HSE06-D3(BJ)//r²SCAN+rVV10 gives the etch step (*O)3SiF + HF(g) + HF(g) → (*O)2SiF2 + *OH + HF(g) (HF breaking the Si-O back bond, with a second HF as the proton's relay) on amorphous SiO₂ surface bearing 1.4 free OH groups per square nanometer (Si site with initial bond lengths Si-F 1.58 Å and Si-O 1.62, 1.64, 1.66 Å, breaking the 1.66 Å bond, 1.45 nm² cell) (remark: not checked against measurements; one patch of a glass that a learned potential made; one site of one small amorphous model; the surface is metastable, as it has a lower form) a ΣE(isolated products) − ΣE(isolated reactants) of -1.88 eV, a ΔEr for the most favorable site identified (isolated reactants → isolated products) of -1.93 eV, an energy of the adsorbed products relative to the separated reactants of -2.15 eV and a desorption energy E_des of the volatile product of 0.27 eV.
ωB97M-V//PBE0-D3(BJ) predicts that the gas-phase reaction SiF4(NH3) → SiF4 + NH3 (remark: not checked against measurements) has a bond-breaking enthalpy at 298 K of 35.0 kJ mol⁻¹, a ΔG (298 K, 1 bar) of -6 kJ mol⁻¹, a ΔG (500 K, 1 bar) of -33 kJ mol⁻¹ and a ΔG (700 K, 1 bar) of -60 kJ mol⁻¹.
r²SCAN+rVV10 predicts that the reaction Zn-O + H2O → Zn-OH + H-O of one molecule with one Zn-O bond in Zn₂SiO₄ glass (for a single typical 1.96 Å bond, target Zn 4-fold coordinated by O, leaving O attached to 1 Si and 2 Zn at 113° and 121° to the bond) (remark: this method missed its lab check on reaction energies; a learned potential made the glass; other bonds change too; the search is unsure in glasses with a metal) has a free energy change of the reaction at 25 °C with every gaseous species at 1 bar of 0.56 eV, a free energy change of the reaction at 400 °C with every gaseous species at 1 bar of 1.22 eV and a free energy change of the reaction at 900 °C with every gaseous species at 1 bar of 2.06 eV.
r²SCAN+rVV10 gives P21/c ZrO₂ with 6.25% of the cations replaced by Ca and 6.25% by W (σ = 0, single SQS configuration, Zr₂₈Ca₂W₂O₆₄) (remark: not checked against measurements) a BH of 154 GPa and a shear modulus (Voigt–Reuss–Hill average) of 87 GPa.
ωB97M-V//r²SCAN+rVV10 gives the reaction O-H* + Zr(NMe2)4 → O-Zr(NMe2)3* + HNMe2 (Zr(NMe2)4 = tetrakis(dimethylamido)zirconium) on a-HfO₂ slab with 6.7 surface OH per nm² (slab cell with a surface area of 1.19 nm²) (remark: not checked against measurements; one patch of a glass that a learned potential made) a ΔE, separated reactants → adsorbed products of -2.15 eV, a ΔEr for non-interacting reactants going to non-interacting products of -0.93 eV, a ΔE, separated reactants → separated products, annealed surface of -2.17 eV and an E_des of the gaseous product of 1.22 eV.
DFT-PBEsol gives the 4-formula-unit perovskite SrTiO₃ cell containing 1 In in place of Ti and 1 H on interstitial sites (minimum-energy configuration among those sampled, fully optimized, P1 symmetry, a ≤ b ≤ c in pseudocubic notation) (remark: not checked against measurements; the cell is polar, so this may be a frozen ferroelectric's response; omits the quantum motion that keeps real SrTiO3 non-polar; includes local shifts around the defects) a polarization estimated from nominal ionic charges of 14.1 μC/cm².
r²SCAN+rVV10//rev-vdW-DF2 predicts that the reaction Rh(acac)(cod)(g) + 25/2 H2(g) → Rh(s) + 2 CO(g) + 11 CH4(g) (acac: acetylacetonate, cod: 1,5-cyclooctadiene) (remark: this method missed its lab check, putting depositions too far uphill) has a reaction energy (electronic) of -9.01 eV, a ΔG_rxn (200 °C, each gas at 1 bar) of -8.49 eV, a ΔG_rxn (300 °C, each gas at 1 bar) of -8.69 eV and a ΔG_rxn (400 °C, each gas at 1 bar) of -8.84 eV.
harmonic transition-state theory on r²SCAN+rVV10//rev-vdW-DF2 predicts that the reaction of adsorbed TiBr₂ with adsorbed H to form adsorbed TiBr and HBr on the Si-terminated (210) surface of TiSi (lattice constants b < c < a) (remark: the same calculation in rev-vdW-DF2 missed its lab check on barriers; the saddle is mainly another motion than the bond's breaking) has a log10 of the forward rate constant in s⁻¹ at 200 °C, per site at unit coverages of -12.4, a log10 of the forward rate constant in s⁻¹ at 300 °C, per site at unit coverages of -7.6, a log10 of the forward rate constant in s⁻¹ at 400 °C, per site at unit coverages of -4.3 and a log10 of the reverse rate constant in s⁻¹ at 300 °C, per site at unit coverages of 11.2.
HSE06 (partly with r²SCAN force constants) + Boltzmann transport (3- and 4-phonon and isotope scattering) predicts that ZnTe [F-43m] (remark: well above measurements, though those samples conduct poorly) has a lattice contribution to the thermal conductivity at 200 K of 29.3 W/m-K, a lattice contribution to the thermal conductivity at room temperature of 17.9 W/m-K, a lattice contribution to the thermal conductivity at 400 K of 12.5 W/m-K and a lattice contribution to the thermal conductivity at 600 K of 7.40 W/m-K. As measured, it has a thermal conductivity of 18 W/(m K) (300 K).
r²SCAN with semicore states gives an O atom (bonded to 2 In and 2 Zn at 1.92 to 2.16 Å) in low-density amorphous structure of InGaZnO₄ at 5.24 grams per cubic centimetre (quenched, defect-free, sample ID 2) (remark: such values missed their lab check; a learned potential made the glass) an oxygen-17 quadrupolar coupling C_Q of 2.16 MHz.
LC-ωPBE-D3(BJ)/SMD//B3LYP-D4 with no outer waters and a literature proton hydration energy predicts that the ionization of [Ni(C₂O₄)(H₂O)₄] in water to its conjugate base [Ni(C₂O₄)(OH)(H₂O)₃]⁻ and H⁺ (ligand, in any protonation state: oxalate) (remark: the same calculation in ωB97M-V/SMD missed its lab check; the method's mean absolute error on like measurements is 4.1 log units) has an acid dissociation exponent at 25 °C of 14.4.
a collision-limit estimate on CCSD(T)//PBE0-D3(BJ) gives the gas-phase reaction Zr(NMe2)3(OPh) → Zr(NMe2)3 + OPh (remark: not checked against measurements) a maximum possible log10 k∞ at 200 °C, k∞ in s⁻¹ of -28.5, a maximum possible log10 k∞ at 300 °C, k∞ in s⁻¹ of -20.2 and a maximum possible log10 k∞ at 400 °C, k∞ in s⁻¹ of -14.3.
HSE06-D3(BJ) on r²SCAN+rVV10 geometries predicts that a parallel bilayer of BN in Ab Ab stacking (site letters run upward through the stack, cations lowercase and anions uppercase) (remark: not checked against measurements; sensitive to the layer spacing, which this method didn't relax) has an energy relative to Ab Bc stacking of 22.11 meV per unit cell.
r²SCAN+rVV10 predicts that wurtzite AlN(0001) sandwiched between short-circuited Hf(0001) electrodes (8 cation planes thick, hcp Hf strained to fit the film, single domain, at the interface that the polarization points toward) (remark: not checked against measurements; an interface reacted) has an interface distance d from the film's terminal cations to the electrode's first atomic layer of 2.44 angstrom, an out-of-plane buckling of the electrode's atomic layer adjacent to the film of 0.00 angstrom, an areal charge density σ of the nearer electrode half from Bader analysis of 2.70 e/nm², a mean Bader charge q_Bader of the film's outermost N of -2.42 e and a largest outward offset of the film's N from its terminal cation layer of -0.62 angstrom.
DFT-r2SCAN predicts that the symmetric (210)[001] tilt GB (Σ = 5) in L1_2-phase Al₃Sc decorated with F interstitials (number of solute atoms per unit GB area = 0.89 nm⁻²) (remark: not checked against measurements) has a lowest segregation energy relative to the same kind of site in bulk Al₃Sc (negative if bound) of -1.07 eV.
one-shot HSE06 on r²SCAN+rVV10 orbitals and geometries predicts that the 7-cation-layer α-Al₂O₃(0001) slab (corundum, R3̄c) in vacuum (orientation given for a 4.8 × 4.8 × 13.0 Å bulk cell, 2×2 slab cell, adsorbate-free) (remark: this method missed its lab check; the k-mesh can miss a band edge) has an ionisation energy I from bulk Ev (mean of top and bottom faces) of 7.58 eV.
rev-vdW-DF2 predicts that the reaction SiI3CH3* → SiI2CH3* + I* on Si-terminated ZrSi2(021) (axes c < a < b) (remark: this method missed its lab check) has an Ea from the adsorbed reactant of 0.10 eV and an energy of the activated complex relative to the reactant in the gas phase of -0.71 eV.
rev-vdW-DF2 predicts that SiI3CH2CHCH2 adsorbed on Si-terminated NiSi2(111) (remark: this method missed its lab check on binding energies) has a harmonic ΔG_ads at 200 °C, 10 Pa of 0.29 eV, a harmonic ΔG_ads at 300 °C, 10 Pa of 0.61 eV and a harmonic ΔG_ads at 400 °C, 10 Pa of 0.94 eV.
rev-vdW-DF2//r²SCAN+rVV10 predicts that the etch step (*N)SiF3 + H2O(g) + H2O(g) → *NH + H2O(g) + SiF3(OH)(g) (H2O breaking the last Si-N back bond, with a second H2O as the proton's relay; once the site has reacted with 2 HF; the site also has a dative bond) on β-Si₃N₄(0001) with surface densities of 6.0 NH₂/nm² and 6.0 NH/nm² (A = 1.50 nm² per surface cell) (remark: not checked against measurements; other bonds change too; the reference surface relaxed to a lower form) has an energy change of reaction, separated reactants to products after desorption of -0.26 eV.
DFT-HSE06 predicts that a V(B) center in cubic BAs (most stable geometry for each charge state) (remark: the spin is unsure; not checked against measurements) has a charge-state transition level (-1/-2) referenced to the VBM of 1.17 eV, a pressure derivative of the (-1/-2) level position above the valence-band maximum of 0 meV/GPa and a pressure dependence of the (-1/-2) level depth below EC, d(EC − ET)/dP of -7 meV/GPa.
r²SCAN with HSE06 band edges + a polaron self-interaction correction gives a Clᵢ center in C-type Y₂O₃ (growth conditions chosen to minimise the dopant's formation energy, Cl chemical potential -1.2 eV referenced to the element) (remark: a lower state may be missing; not checked against measurements) a defect formation energy ΔHD,q (q = 0, EF = EV) of 3.05 eV.
r²SCAN-D4//ωB97X-D3(BJ) predicts that the gas-phase DEA reaction Sn(O)H + e⁻ → SnO + H⁻ (remark: not checked against measurements) has a 0 K thermochemical threshold energy of 0.26 eV.
DFT-r2SCAN predicts that a Ga atom (bonded to 4 O; 1.79 Å from the defect) at an O vacancy (charge +2; the missing O was bonded to 1 Ga and 2 Zn; nearest metals Ga at 1.8 Å, Zn at 2.1 Å, Zn at 2.2 Å, Ga at 3.2 Å and Zn at 3.5 Å) in amorphous gallium-zinc oxide (1:1 Ga:Zn) (remark: such values missed their lab check; a learned potential made the glass; the sign means little, as η is near 1) has a ⁷¹Ga quadrupole coupling constant (C_Q) of 28.7 MHz and an electric-field-gradient (EFG) asymmetry η of 0.97.
HSE06 on r²SCAN+rVV10 geometries gives monoclinic ZrO₂, space group P21/c, doped with scandium (6.25% of cation sites) and containing 1.56% compensating oxygen vacancies (epitaxial constraint: polar phase (001), biaxial strain +1%, orientation of lowest energy for this phase, 1 SQS, Zr₃₀Sc₂O₆₃) (remark: not checked against measurements) a HOMO offset relative to the polar Pca2_1 film, with levels aligned at the anions of -0.07 eV and a conduction band minimum relative to that of the polar Pca21 film (aligned at the anions) of 0.00 eV.